Simulation summary

| compound | symmetry | system | theory | result | measured |
|---|---|---|---|---|---|
| BiAs₅Se₆Te₃ | P3m1 | - | HSE06+D3 | ρ_calc 6.334 g cm⁻³; mean nearest-neighbour (NN) spacing 2.716 Å; lattice parameter along the a axis 3.898 Å; lattice constant c 28.70 Å; avg. NN distance at the As site (6 neighbors) 2.785 Å | - |
| NiSiP2 | P-4m2 | +1% biaxial strain in the (001) plane | GAM | calculated VBM–CBM gap 0.00 eV | - |
| PBr₂ | P1̄ | - | r²SCAN+D3(BJ) | hole effective mass (harmonic mean over directions) 1.460 m0 | - |
| In₄AlP₄As | R3m | - | PET-OMAD-S+D3(BJ) (machine-learned potential) | K0 71 GPa | - |
| C28H18N2O2 | P21/c | at 3 GPa | MN15 | calculated VBM–CBM gap 2.25 eV | C28H18N2O2 (P21/c): optical gap = 1.7 eV (film, UV-vis absorption edge) |
| 1T-HfSe₂ | - | ε = +4.5% along [11̄00], all other strain components zero | HLE17 | electron band mass 0.59 m0 | - |
| Li₃CrO₈ | I4̄2m | - | HSE06 | magnetic moment 0.08 Bohr magnetons per atom | - |
| α-Bi2O3 | P21/c | -1% uniaxial strain along [100] | SevenNet-l3i5 (machine-learned potential) | elastic strain energy 0.285 meV atom⁻¹; uniaxial stress (+ tensile, − compressive) -0.533 GPa | - |